Computed values

vdW-DF3-opt1 gives Ti6ZnSn intermetallic (P4/mmm) (uniaxially strained by -2% along [001]) a calculated electronic band gap of 0.00 eV.
HSE06 gives Pd2CuSn (P4/mmm) an average DOS within approximately ±0.2 eV of the Fermi level of 0.341 states/eV per atom and a Fermi velocity averaged over the Fermi surface of 7.780 10⁵ m/s.
PET-MAD-S 1.6 (machine-learned potential) gives Ti2SiN (R-3m) a formation energy of -1.26 eV/atom.
vdW-DF3-opt2 predicts that TiVGe2Si2 (F222) has a calculated electronic band gap of 0.00 eV.
LDA predicts that chromous sulfide (CrS) (P63/mmc) (remark: not the ground state; doubtful: it relaxed to a cell whose proportions differ from the given one's by over 8%) has an average DOS within approximately ±0.2 eV of the Fermi level of 1.277 states/eV per atom, a Fermi velocity averaged over the Fermi surface of 2.709 10⁵ m/s and a maximum spin magnetic moment on a single atom of 0.000 μ_B. Experiment gives CrS (monoclinic, C2/c) an ordered moment of 3.4 μB (for Cr, neutron diffraction).
SevenNet-l3i5 (machine-learned potential) predicts that ferroelectric LiTaO3 (R3c) (+2.25% shear strain between [0001] and [11-20]) has a strain energy of 1.166 meV atom⁻¹ and a shear stress of 1.522 GPa.
HSE06+D3 predicts that krypton (Kr) (P63/mmc) (uniaxially strained by +1% along [1-100]) has an average electron effective mass of 0.53 m_e. Experimentally, unstrained Kr (solid, Fm-3m) has an electron mass of 0.5 m_e (from Wannier series of methyl iodide impurity, impurity absorption spectra).
HSE06 gives Fe3Sn intermetallic (P63/mmc) a magnetization M of 2.19 μB/atom. Measurements on Fe3Sn (P63/mmc) find a saturation moment per atom of 1.7 μB (single crystal, 2 K, SQUID magnetometry).
r2SCAN predicts that TiSeS4 (P2/m) (on the lattice of ZrSeS4) has a calculated electronic band gap of 0.65 eV.
PET-OMat-S (machine-learned potential) gives a 2D slab of ordered Hf0.75Ti0.25S2 (biaxial strain ε∥ = +1.5%) a strain energy of 4.784 meV atom⁻¹ and a mean normal membrane stress (tension positive) of 1.327 N/m.
PBEsol gives MnNi5Fe2 intermetallic (I4/mmm) (-2% biaxial strain parallel to (001)) a magnetization M of 1.37 μB/atom.
MS-PBEl gives D019 WCo3 (+2.4% biaxial strain parallel to (0001)) a magnetization M of 0.27 μB/atom.
r2SCAN gives Al6BSb7 (R3m) a cell volume per atom of 28.0 Å³ per atom.
r2SCAN gives Bi12HfO20 (I23) (+3.6% biaxial strain in the (001) plane) a cell volume per atom of 17.3 Å³ per atom.
r2SCAN+D3(BJ)-ATM predicts that TiZr6Bi (P-3) has a cell volume per atom of 22.3 Å³ per atom.
r2SCAN gives Pt8Cu3AgGa4 intermetallic (Immm) (under an applied pressure of 10 GPa) a distance from copper to the furthest atom in its first coordination sphere of 2.925 angstrom and a volumetric change of -4.202 %.
HSE06+D3(BJ) gives C10H6N2O4 (P-1) (under an applied pressure of 4.5 GPa) (remark: doubtful: the cell isn't fully relaxed) a calculated Eg^dir of 2.727 eV.
PBEsol predicts that ordered Ta0.5Nb0.5C (C2/m) (C2/m site ordering) has a formation energy of -0.66 eV/atom.
PBEsol gives CuZrP2 (P4/nmm) (at 6 GPa) an average DOS within approximately ±0.2 eV of the Fermi level of 0.324 states/eV per atom.
r2SCAN predicts that Pd3Co2In2 intermetallic (C2/m) (-1.5% biaxial strain parallel to (100)) has a magnetization M of 0.56 μB/atom.
r2SCAN gives LaPt2Ni intermetallic (P4/mmm) a single-crystal elastic constant C13 of 115.9 GPa, a single-crystal elastic constant C33 of 220.4 GPa, a single-crystal elastic constant C44 of 52.17 GPa, a Poisson's ratio (Voigt–Reuss–Hill average) of 0.340, a polycrystalline longitudinal sound velocity of 3.900 km s⁻¹ and a shear sound speed (polycrystalline) of 1.921 km s⁻¹.
B3PW91 predicts that FePTe (P21/c) has a calculated Eg^dir of 2.249 eV.
rev-vdW-DF2 gives HgO (P3221) (-1.5% biaxial strain in the (10-10) plane) a strain energy of 1.861 meV atom⁻¹ and a mean in-plane normal stress in the tension-positive convention of -1.032 GPa.
LDA gives RhPdIn2 (Fm-3m) a formation energy of -0.46 eV/atom.